How well do first-principles methods describe SrCu9Ge4 (I4/mcm)?

Volume: expt.: 14.55 Å³/atom (diffraction) | calculated: r²SCAN 14.32 Å³/atom